Ga3AlN4 [No. 8], uniaxially strained by -1.5% along [001]; DFT-PBEsol; theoretical smallest direct gap 2.378 eV; vs experiment: Ga3AlN4 (alloy, P63mc): band gap 3.95 eV (film, 106 nm, 300 K, spectroscopic ellipsometry)
Zn4S2SeTe [No. 156]; BLYP (remark: doubtful: it includes the strain energy of another functional's geometry); energy of formation -0.7 eV/atom